Calculated properties

[MACE-MPA-0 (machine-learned potential)] Eu2 S1 Te1 [P4/mmm, tetragonal]: mean atomic volume = 30.5 Å^3/atom
[GFN1-xTB (tight binding)] δ′-dititanium nitride, pressure: 5 GPa: mean atomic volume = 11.9 Å^3/atom; vs experiment: Ti2N (I41/amd) at ambient pressure: volume = 12.58 Å³/atom (diffraction)
[MACE-MPA-0 (machine-learned potential)] I1 K1 O4 [I41/a, tetragonal]: mean atomic volume = 19.0 Å^3/atom; vs experiment: volume = 17.49 Å³/atom (diffraction)
[DFT (PBEsol)] NiCu [Cmmm]: mean atomic volume = 10.9 Å^3/atom
[LAK] NiAs-type chromium monotelluride [P63/mmc, hexagonal]: mean atomic volume = 24.9 Å^3/atom; vs experiment: volume = 21.31 Å³/atom (diffraction)
[DFT (PBEsol)] Cd1 O7 Si2 Sn1 [C2, monoclinic]: mean atomic volume = 12.0 Å^3/atom
[r2SCAN meta-GGA] Bi1 Na1 Nb1 O6 Sn1 [F-43m, cubic]: mean atomic volume = 14.3 Å^3/atom
[MACE-MPA-0 (machine-learned potential)] Co1 Cu1 Si2 [Pmc21, orthorhombic], under biaxial strain of -1% in the (001) plane: mean atomic volume = 12.2 Å^3/atom
[SevenNet-0 (machine-learned potential)] HfZrGe2O8 [P-4m2]: mean atomic volume = 11.0 Å^3/atom
[DFT (PBEsol)] cubic perovskite lanthanum aluminate, under biaxial strain of -0.75% in the (001) plane: mean atomic volume = 10.6 Å^3/atom; vs experiment: unstrained LaAlO3 (Pm-3m): volume = 11.11 Å³/atom (diffraction)
[PET-OMat-S (machine-learned potential)] Co1 Ni2 Ru1 Si8 [Cmmm, orthorhombic]: mean atomic volume = 13.7 Å^3/atom
[PET-OMAD-S (machine-learned potential)] As1 Nb1 Se8 Tl6 [P-43m, cubic]: mean atomic volume = 29.0 Å^3/atom